Calculated properties

With DD-RSH-CAM with spin-orbit coupling, we obtain for K6MgBr2Cl6 in Fm-3m a calculated E_gap of 8.50 eV. Calculations on wurtzite BP in P63mc with Boltzmann equation in the hybrid HSE06 yield a HSE06 BTE fraction of phonon thermal conductivity arising from intermode tunneling at 300 K of 0.01 %, an anisotropy factor κ_lat(max)/κ_lat(min) at T = 300 K from the BTE with the HSE06 hybrid functional of 1.24, a lowest directional lattice thermal conductivity at 300 K from the Boltzmann transport equation with HSE06 of 408.09 W m⁻¹ K⁻¹, an average fractional linewidth Γ/ω at T = 300 K from the HSE06 phonon BTE of 0.14 %, an average κ_L at 300 K (HSE06, BTE) of 472.43 W m⁻¹ K⁻¹ and an orientation-averaged phonon thermal conductivity at 300 K for a crystallite size of 20 nm, calculated with the HSE06 hybrid functional of 31.6 W m⁻¹ K⁻¹. Experimentally, BP (F-43m) has a thermal conductivity of 350 W/(m K) (300 K).